Experiment gives VOCl (Pmmn) an ordered moment of 1.3 μB (for V, roughly, at 2 K, by neutron diffraction, on a powder). According to r2SCAN+D3(BJ), vanadium(III) oxide chloride (#59) (under biaxial strain of -1.6% in the (001) plane) has a largest local spin magnetic moment μ_spin of 1.874 μ_B, an elastic strain energy of 5.643 meV per atom and an average of the two in-plane principal stresses (tension taken as positive) of -3.267 GPa.
At the PBE+U level, Gd3LaB24 (P4/mmm) shows a largest local spin magnetic moment μ_spin of 6.880 μ_B.
Experiment gives unstrained CrN (orthorhombic, Pnma) an ordered moment of 2.4 μB (for Cr). According to LDA, chromium mononitride (#139) (under biaxial strain of +2.4% in the (001) plane) has a largest local spin magnetic moment μ_spin of 1.652 μ_B, an elastic strain energy of 20.45 meV per atom and an average of the two in-plane principal stresses (tension taken as positive) of 15.96 GPa.
According to PBE, Co4ZnGa11 (#10) has a largest local spin magnetic moment μ_spin of 0.000 μ_B.
According to PBE, Hf4MnAs (#124) has a largest local spin magnetic moment μ_spin of 0.000 μ_B.
At the PBEsol level, Pb2TiTaO6 (#123) (remark: doubtful) shows a largest local spin magnetic moment μ_spin of 0.001 μ_B.
At the r2SCAN+rVV10 level, TaTi2VO8 (#8) shows a largest local spin magnetic moment μ_spin of 1.748 μ_B.
At the LDA+U level, MgNiFe4O8 (#160) (under biaxial strain of -0.8% in the (0001) plane) (remark: not the ground state) shows a largest local spin magnetic moment μ_spin of 4.193 μ_B.
According to rVV10, MnFe2Al (I4/mmm) has a largest local spin magnetic moment μ_spin of 2.072 μ_B.
In experiments on La2TiNiO6 (P21/c), the ordered moment is 2.05 μB (for Ni, 1.5 K, neutron powder diffraction). At the r2SCAN+rVV10 level, La2TiNiO6 (Fm-3m) shows a largest local spin magnetic moment μ_spin of 1.629 μ_B.
At the HSE06 level, LaVS4 (#10) shows a largest local spin magnetic moment μ_spin of 1.644 μ_B.
According to PBE+U, Cs3FeO3 (#14) has a largest local spin magnetic moment μ_spin of 4.130 μ_B.
At the PBEsol level, Co3Zn2O8 (#186) shows a largest local spin magnetic moment μ_spin of 0.605 μ_B.
At the PBE level, a 2D slab of chromium(III) iodide (biaxial strain ε_∥ = +3%) shows a largest local spin magnetic moment μ_spin of 3.227 μ_B.
At the PBE level, KCrSe2 (R-3m) (+0.5% biaxial strain in the (0001) plane) shows a largest local spin magnetic moment μ_spin of 3.045 μ_B, an elastic strain energy of 0.317 meV per atom and an average of the two in-plane principal stresses (tension taken as positive) of 0.475 GPa.
At the HSE03 level, RuPBr (#187) (pressure: 1 GPa) shows a largest local spin magnetic moment μ_spin of 3.027 μ_B.